Calculated properties

Formula, Symmetry, Case, Functional, Result, observed
N4NbTi2Zr, P4/mmm, -, DFT-PBEsol, bulk modulus K 292 GPa, -
CHfNTa, P4/mmm, -, DFT-PBEsol, electron-phonon resistivity at 300 K 15.2 uOhm cm, -
hcp Re, P63/mmc, -, WC, out-of-plane (c-axis) ρλ product 4.469 10⁻¹⁶ Ω m², -
delafossite CuO2Sc, R-3m, -, PET-OMAD-S+D3(BJ) (machine-learned potential), volume per atom 12.3 Å3/atom, volume = 12.75 Å³/atom (diffraction)
Al2AsGaSb2, I-4m2, -, AM05, calculated minimum direct band gap 0.495 eV, -
BrNa, Fm-3m, keeping the NaCl lattice, DFT-PBEsol, conduction-band effective mass 0.29 m0, -
rock-salt KCl, Fm-3m, -, PET-OMAD-S (machine-learned potential), Voigt-Reuss-Hill Poisson ratio ν_VRH 0.268; longitudinal wave velocity of the polycrystalline aggregate 3.900 km s⁻¹; vt (polycrystal) 2.194 km s⁻¹; Debye characteristic temperature from elastic data 232.9 K, "Poisson's ratio = 0.27 (cubic, polycrystal, 293 K), longitudinal speed of sound = 3.93 km/s (from the elastic moduli and density), transverse speed of sound = 2.178 km/s (NaCl structure, polycrystal, derived from elastic constants and density, VRH average), Debye temperature = 230 K (approximate)"
CSiTi, Cmmm, -, DFT-PBEsol, bulk modulus K 180 GPa, -